Calculated properties

When Zr3O (zirconium oxide) (R-3c, No. 167) (biaxially strained by +3% in the (11-20) plane, cell otherwise fixed) is calculated with r²SCAN, the density of states within about 0.2 eV of the Fermi level is 0.408 states/eV per atom, the energy relative to the unstrained cell is 29.54 meV/atom and the mean in-plane stress, positive in tension is 8.160 GPa.

When Tl2CaPbBr6 (thallium calcium lead bromide) (Fm-3m, No. 225) is calculated with HSE06, the volume is 39.2 Å³ per atom.

We ran r2SCAN+rVV10 on TiIrCoAl intermetallic (F-43m, No. 216) and found that its density of states within about 0.2 eV of the Fermi level is 0.270 states/eV per atom, its mean Fermi velocity is 4.659 10⁵ m/s, its spin polarisation near the Fermi level is 99.89 % and its largest spin moment on one atom is 1.287 μB.

When AlPO4 (P6422) (-2% biaxial strain in the (0001) plane) is calculated with r²SCAN, the energy relative to the unstrained cell is 4.653 meV/atom and the mean in-plane stress, positive in tension is -2.459 GPa.

We ran r²SCAN on Ta2SiC (P63/mmc, No. 194) and found that its energy of formation is -0.58 eV per atom.

We ran r²SCAN on LuIn2Ga2N5 (lutetium indium gallium nitride) (Immm, No. 71) and found that its volume is 11.6 Å³ per atom.

We ran rVV10 on SiF4 (silicon tetrafluoride) (C2/c, No. 15) ((001) biaxial strain, ε = +2%) and found that its volume is 14.3 Å³ per atom. In experiments on unstrained SiF4 (I-43m), the volume is 15.83 Å³/atom (diffraction).

We ran PBEsol+DMFT on PdTl2Br4Cl2 (I4/mmm, No. 139) and found that its largest lasting moment of a d shell in the paramagnet is 0.000 μB and its largest instantaneous moment of a d shell is 1.023 μB.

When GaSe (gallium selenide) (F-43m, No. 216) is calculated with LDA, the energy of formation is -0.17 eV per atom. When GaSe (phase not stated) is measured, the formation enthalpy is -35 kcal/mol (298 K, combustion calorimetry).

When HfZrVS6 (hafnium zirconium vanadium sulfide) (R3, No. 146) (keeping the HfZrVSe6 lattice) is calculated with SCAN+rVV10, the density of states within about 0.2 eV of the Fermi level is 0.397 states/eV per atom, the spin polarisation near the Fermi level is 94.71 % and the largest spin moment on one atom is 1.231 μB.

When Al3SiCP2N (Pm, No. 6) is calculated with MACE-MPA-0 (machine-learned potential), the elastic Debye temperature is 611.7 K.

When HfNb2In intermetallic (P4/mmm, No. 123) is calculated with PBEsol+DMFT, the largest lasting moment of a d shell in the paramagnet is 0.132 μB, the largest instantaneous moment of a d shell is 1.736 μB and the mass enhancement of the quasiparticles is 1.105.